Formula; Symmetry; System; Method; Result; lab value
TlAsSe2; P21/c; on the r2SCAN+rVV10 structure; TASK; theoretical bandgap 1.66 eV; -
CdCl2-type NiCl2; R-3m; -; BEEF-vdW, with its ensemble's spread; heat of formation -0.77 eV/atom; formation enthalpy -1.055 eV/atom (298 K)
cubic Hf3N4; I-43d; -; HSE06+D3; "elastic modulus C33 499 GPa; elastic modulus C44 155 GPa; elastic modulus C66 155 GPa"; -
Na3Li(SO4)2·6H2O; R3c; -; PBE0; cell volume per atom 9.8 Å³ per atom; -
C16 Zr2Ni; -; -; r2SCAN+D4; heat of formation -0.29 eV/atom; formation enthalpy -0.3234 eV/atom (298 K, direct synthesis calorimetry)
A15 Nb3Ge; Pm-3n; -; BLYP; "compressional wave velocity vp 5.11 km s⁻¹; shear wave velocity 2.26 km s⁻¹; Debye temperature θD 290 K"; longitudinal speed of sound 5.78 km/s (300 K), transverse speed of sound 2.9 km/s (300 K), Debye temperature 302 K
Tl2Hg3Se4; C2/c; -; r2SCAN0; cell volume per atom 29.4 Å³ per atom; volume 27.26 Å³/atom (293 K, diffraction)
C15 YFe2; -; -; HSEsol; heat of formation 0.13 eV/atom; -
CrCl3; C2/m; -; r2SCANh; spin moment per Cr atom 2.74 μB; CrCl3 (R-3): ordered moment 2.86 μB (single crystal, for Cr, 5.5 K, single-crystal neutron diffraction)
vysotskite (PdS); -; -; DFT-r2SCAN; "length of lattice vector a 6.474 Å; unit cell dimension c 6.636 Å"; a = 6.429, c = 6.608 Å (diffraction)
wurtzite CuH; -; -; r2SCAN+rVV10; heat of formation 0.11 eV/atom; formation enthalpy 21 kJ/mol (298 K, polymeric solid)
TlPbI3; Cmcm; -; DFT-r2SCAN; "length of lattice vector a 4.662 Å; length of lattice vector b 15.213 Å; unit cell dimension c 11.913 Å"; a = 4.625, b = 14.885, c = 11.857 Å (diffraction, on the paper's own axes)